Computed values

| Formula | Space group | System | Method | Calculated electronic band gap [eV] | measured |
|---|---|---|---|---|---|
| ordered W$_{0.5}$Mo$_{0.5}$Ge$_{0.5}$Si$_{1.5}$ | P4mm | +2.25% (001) biaxial strain, out-of-plane dimension fixed | r2SCAN | 0.00 | - |
| CoNi2Pd | P4/mmm | -2% biaxial strain in the (001) plane | WC | 0.00 | - |
| Pb$_{3}$RuY$_{3}$Ge$_{2}$ | P-62m | - | HSE06 | 0.00 | - |
| MoS$_{2}$ | C2/m | - | HSE06 | 0.00 | - |
| FrCrTe2 | R-3m | - | HSE06 | 0.78 | - |
| Mn$_{2}$GeBr$_{6}$ | P-31m | P-31m ordering, 33% unlike pairs | PBEsol+DMFT | 3.08 | - |
| C$_{10}$H$_{12}$N$_{2}$O$_{8}$S$_{2}$ | P-1 | +1% (001) biaxial strain | r2SCANh | 4.75 | - |
| SrBaGeS$_{4}$ | P2$_{1}$/m | ε = -2.4% along [100], all other strain components zero | HLE16 | 3.14 | - |
| ordered Mg$_{0.25}$Zn$_{0.75}$Co | P4/mmm | - | LDA (VWN) | 0.00 | - |
| BiLuBa$_{2}$O$_{6}$ | C2/m | - | r2SCAN | 2.23 | - |
| Ge$_{2}$S$_{3}$ | Pnma | - | HSE06 | 0.99 | - |
| BaGeV$_{2}$O$_{8}$ | P-3m1 | - | LDA+U | 3.13 | - |
| Sc$_{2}$Ba$_{2}$O$_{5}$ | P4/mmm | under an applied pressure of 20 GPa | DD-r2SCANH | 3.73 | - |
| Ba3GeAlSn2 | Imm2 | -4.5% uniaxial strain along [100], other dimensions held | PBEsol | 0.00 | - |
| 1T-HfSe2 | P-3m1 | +3% uniaxial strain along [0001] | HSE06+D3 | 1.14 | unstrained HfSe2 (P-3m1): band gap 1.1 eV |
| Ru2Si | P63/mmc | - | PBEsol | 0.00 | - |
| anticotunnite Mg$_{2}$Si | - | uniaxial strain ε = -1.6% along [001] | HSE06 | 0.00 | unstrained Mg2Si (Fm-3m): band gap 0.78 eV (optical indirect gap) |
| InB$_{4}$NP$_{4}$ | R3m | at the lattice parameters of GaB$_{4}$NP$_{4}$ | HISS | 0.00 | - |
| Ga$_{3}$ZnAu$_{2}$ | Pn-3m | - | HSE12s | 0.00 | - |
| AlCr$_{4}$Mn | F-43m | - | MGGAC | 0.00 | - |
| Ni7Mg | Fm-3m | +1% biaxial strain in the (001) plane | MS-B86bl | 0.00 | - |
| Hf4NbC5 | I4/m | - | HSE06 | 0.00 | - |
| Pt$_{3}$OsY$_{2}$Si$_{4}$ | P-4m2 | -1.2% (001) biaxial strain | vdW-DF | 0.00 | - |
| ordered PbSe$_{0.5}$Te$_{0.5}$ | Imma | - | HSE12 | 0.71 | PbSe0.5Te0.5 (alloy, Fm-3m): band gap 0.3 eV (300 K, optical gap) |